First-principles data

Crystal; Symmetry; System; Theory; Remark; Theoretical bandgap energy [eV]; experimental value
S2SeTeZr2; -; 2D sheet, using the Sn2TeS2Se cell parameters; HSE; doubtful: the step to a band edge, which was taken from another method's bands, may not hold here; 0.5; -
NiPt3Si4; Pm, monoclinic; +2% biaxial strain in (001), no Poisson relaxation; revPBE; -; 0.0; -
GeHfNZr; R3m, rhombohedral; [0001] axis strained uniaxially by +3%; r²SCAN; -; 0.0; -
yttrium niobate (YNbO4); P-4m2, tetragonal; -; GGA-PBEsol; -; 1.7; YNbO4 (C2/c): band gap = 4.1 eV
β-yttrium disilicate; -; +1.5% biaxial strain in (100), no Poisson relaxation; GGA-PBEsol; -; 4.7; -
aluminum nitride (AlN); P6_3/mmc, hexagonal; -; HSE06+SOC; -; 2.9; AlN (hexagonal, P63mc): band gap = 6.0 eV
NbRe2Ta; P2/m, monoclinic; -; GGA-PBE; -; 0.0; -
AgBiClP; Pmn2_1, orthorhombic; [100] axis strained uniaxially by -0.75%; PBE0; -; 1.6; -
Ca2H3NO6; P-62m, hexagonal; -; HSE; -; 4.7; -
In2GaAlSb4; P3m1; +1.2% biaxial strain in the (0001) plane; HSE03; doubtful: the step to a band edge, which was taken from another method's bands, may not hold here; 0.0; -
B1 magnesium sulfide; -; [001] axis strained uniaxially by -1.5%; GGA-PBEsol; -; 2.7; -
cubic germanium telluride; -; -; HSE06@PBE; -; 0.6; GeTe (R3m): optical gap = 0.8 eV (crystalline, approximate absorption edge, probably Burstein-shifted above the true gap)
Br2CuFV; P2/m, monoclinic; pressurized to 5 GPa; GGA-PBEsol; -; 0.0; -
O4SiSn; C222_1, orthorhombic; (001)-plane biaxial strain: +2%; r²SCAN+rVV10; -; 3.6; -
Hf2KS6Y; Amm2, orthorhombic; -; PBE0@PBE; -; 2.3; -
AgSbSeTe; P3m1, trigonal; (0001)-plane biaxial strain: -2%; HSE06@PBE; -; 0.6; -
Sb2Se2Te; -; 2D sheet; HSE; -; 1.1; -
wurtzite GaSb; P63mc; -; PBE0; -; 1.3; GaSb (P63mc): band gap = 0.84 eV (nanostructure, monochromated valence EELS onset)
SiO2; P6222; +2% biaxial strain in the (10-10) plane, other dimensions held; r²SCAN; -; 6.1; unstrained SiO2 (amorphous, fused silica): band gap = 9.0 eV (298 K)
AlGaIn2O6; P-6m2, hexagonal; -; PBE+D3; -; 1.6; -
wurtzite magnesium telluride; -; (10-10)-plane biaxial strain: +1.5%; HSE06@PBE; -; 3.0; unstrained MgTe (β, wurtzite, P63mc): band gap = 3.49 eV (direct)
Al3Ni3TiW; R3m, rhombohedral; -; PW91; -; 0.0; -
zinc tantalate (ZnTa2O6); C2/m, monoclinic; pressurized to 20 GPa; GW (G0W0 from PBEsol); -; 5.2; ZnTa2O6 (Pbcn) at ambient pressure: band gap = 4.36 eV
CdTe2Zn; P-4m2, tetragonal; using the HgZnTe2 cell parameters; PBE0; -; 2.4; -